TiBrI2 in Ama2 | DFT (r2SCAN) | electronic density of states near the Fermi level (within about 0.2 eV) 0.587 states/eV per atom | spin polarization near E_F 99.76 % | largest on-site spin moment 0.911 Bohr magnetons
lanthanum palladium aluminum silicide (La2Pd4Al3Si) in P-4m2, ε_biax = +0.8% in the (100) plane | DFT (r2SCAN) | strain energy per atom 1.097 meV per atom | direction-averaged in-plane stress σ_ip (positive for tension) 1.284 GPa
α2-Ti3Al, strained +5.4% in shear between [1-100] and [0001] | DFT (r2SCAN) | mean NN distance 2.779 Å | shortest Ti–neighbor distance in the first coordination shell 2.767 Å | maximum distance from Ti to its first-shell neighbors 2.987 Å
zinc-blende HgSe, strained +3.6% in shear between [110] and [001] | MS0 | strain energy per atom 2.743 meV per atom | shear stress 0.843 GPa
Mg3Y4Fe2 intermetallic in P2/m | DFT (PBEsol) | volume per atom 23.4 Å³/atom
Cr3Ir in Pm-3n, at 15 GPa | rMS-RPBEl | volume per atom 11.6 Å³/atom; vs experiment: Cr3Ir (Pm-3n) at ambient pressure: volume = 12.85 Å³/atom (diffraction)
K4NiO4 in C2/m, no spin | rev-vdW-DF2 (remark: doubtful: it includes the strain energy of another functional's geometry) | relative energy E_rel (FM-initialized state taken as zero) 302.5 meV per Ni atom
Mn2Fe2PdNi3 intermetallic in C2/m | DFT (PBEsol) | magnetization M 0.00 μB/atom